compound  space group  case  method  cell volume per atom [Å^3/atom]  lab value
Mg3N2  P63/mmc  -1.5% biaxial strain in the (0001) plane  DFT (PBEsol)  12.3  -
TcPd$_{2}$PtO$_{6}$  Cmmm  -  vdW-DF2  12.6  -
MnP-type NiSi  Pnma  +0.75% uniaxial strain along [010]  hybrid DFT (HSE06)  11.8  unstrained NiSi (Pnma): volume = 12.09 Å³/atom (diffraction)
YOI  R-3m  -  r²SCAN+D3(BJ)  23.5  -
SrAgI$_{3}$Br$_{3}$  P1  -  hybrid DFT (HSE06)  44.1  -
Sc$_{3}$Zn$_{2}$Ga  P-3m1  -  hybrid DFT (HSE06)  18.8  -
Ge$_{2}$Si  P-3m1  -  DFT (LDA)  21.4  -
HfTi2GeO8  Imm2  -  DFT (r2SCAN)  10.7  -